Simulation summary

Crystal  Symmetry  Case  Method  Remark  Volume [Å3/atom]  experimental value
Zn2PbPSb  P4mm, No. 99  external pressure of 4 GPa  MACE-MPA-0 (machine-learned potential)  -  24.0  -
NbTa2CN2  Amm2, No. 38  -  PET-OMat-S (machine-learned potential)  -  11.8  -
bcc Ti  -  -  DFT (PBE)  -  17.3  volume 17.68 Å³/atom (298 K, diffraction)
2H β-GaSe  -  -1.2% (0001) biaxial strain  PBE+D3(BJ)  -  24.2  unstrained GaSe (P63/mmc): volume 24.24 Å³/atom (diffraction)
AlHf4N3  P63/mmc, No. 194  -  SevenNet-l3i5 (machine-learned potential)  -  13.9  -
Pt3IrSi4  I4mm, No. 107  -  DFT (PBE)  -  14.6  -
GaYO3  P3m1, No. 156  -  MACE-MPA-0+D3(BJ) (machine-learned potential)  -  12.6  -
CdZnSe2  Cm  -  Stillinger-Weber (force field)  -  25.1  -
YLa  R-3m, No. 166  -  DFT (PBE)  -  34.5  -
monoclinic Ag2CO3  -  uniaxial strain ε = -1.6% along [010]  DFT (PBEsol)  -  12.3  unstrained Ag2CO3 (P21/m): volume 12.57 Å³/atom (diffraction)
zinc-blende InSb  F-43m  -  DFT (LDA)  -  33.4  volume 34.12 Å³/atom (diffraction)
Sc2InN3  P-3m1  at 1.5 GPa  revPBE  -  12.2  -
WNb4CN4  R3m, No. 160  -  r²SCAN+rVV10  -  10.7  -
Ti2LaKO6  Pmm2, No. 25  uniaxial strain ε = +1.2% along [001]  DFT (PBE)  -  12.4  -
Rh7Eu2GdB2  P63/mmc, No. 194  -  PBE+U  -  16.4  -
Ag3ScF2Cl4  I4/mmm  -  DFT (r2SCAN)  -  28.1  -
ordered AlSe0.5S0.5  P3m1, No. 156  33% unlike-species pairs, P3m1 ordering  r²SCAN+D3(BJ)  -  23.2  -
Cu2PtCo  Pmmm, No. 47  -  MACE-MPA-0 (machine-learned potential)  -  12.8  -
CdPb3SeTe3  Pmmm, No. 47  uniaxial strain ε = -1.2% along [010]  GFN1-xTB (tight binding)  -  28.3  -
InGa4AlSb6  P3m1  -  DFT (r2SCAN)  -  30.0  -
Ti2HfN3  C2/m, No. 12  -  DFT (PBEsol)  -  10.1  -
RbKTe3  Cmc21  -  DFT (PBEsol)  -  37.7  -
InMnNi2  Fm-3m, No. 225  -  DFT (PBE)  -  13.9  volume 13.96 Å³/atom (diffraction)
ordered In0.75Ga0.25Te0.25Se0.75  P3m1, No. 156  -  PET-OMat-S+D3(BJ) (machine-learned potential)  -  29.6  -
ordered PtSSe0.5Te0.5  C2/m, No. 12  -  rev-vdW-DF2  -  21.3  -
AlCoFe2  P4/mmm, No. 123  -  MACE-MPA-0 (machine-learned potential)  doubtful: it relaxed to a cell whose proportions differ from the given one's by over 8%  11.9  -
ordered Ga0.5Al0.5Sb  R3m, No. 160  +1% (0001) biaxial strain  PET-MAD-S 1.6 (machine-learned potential)  -  29.7  -
AlTa4C3 MAX phase  -  -  DFT (r2SCAN)  -  12.8  volume 12.64 Å³/atom (293 K, diffraction)
zinc-blende SiC  -  -  LAK  -  10.4  volume 10.35 Å³/atom (diffraction)
La3C2I  P-3m1  -  PET-OMAD-S (machine-learned potential)  -  24.3  -
hexagonal La2O3  P-3m1  -4.5% biaxial strain in the (11-20) plane  DFT (PBEsol)  -  15.2  unstrained La2O3 (Ia-3): volume 18.62 Å³/atom (diffraction)
ZnTe  F-43m, No. 216  +1.2% (001) biaxial strain  DFT (LDA)  -  27.0  unstrained ZnTe (F-43m): volume 28.22 Å³/atom (diffraction)